HfTiC (space group Cmmm) | PBEsol | average DOS within approximately ±0.2 eV of the Fermi level 0.588 states/eV per atom | Hill-averaged shear modulus G_H 110.2 GPa | isotropic Young's modulus in the Voigt–Reuss–Hill (VRH) scheme 277.1 GPa | ħω_p (directional average) 3.729 eV | ρ_0λ averaged over transport directions 13.44 10⁻¹⁶ Ω m² | isotropic Poisson ratio (VRH) 0.257
platinum (Pt) | PBEsol | average DOS within approximately ±0.2 eV of the Fermi level 1.784 states/eV per atom | average electron speed at the Fermi level 4.312 10⁵ m/s | ħω_p (directional average) 8.895 eV | ρ_0λ averaged over transport directions 3.449 10⁻¹⁶ Ω m² [measured: plasma energy 5.15 eV (Drude fit by eye to infrared optical constants)]
carborundum (SiC) (space group P6₃/mmc, No. 194) | rSCAN | average DOS within approximately ±0.2 eV of the Fermi level 0.075 states/eV per atom
Hf₂MoTiN₄ (space group I4/mmm, No. 139) | optB86b-vdW | average DOS within approximately ±0.2 eV of the Fermi level 0.577 states/eV per atom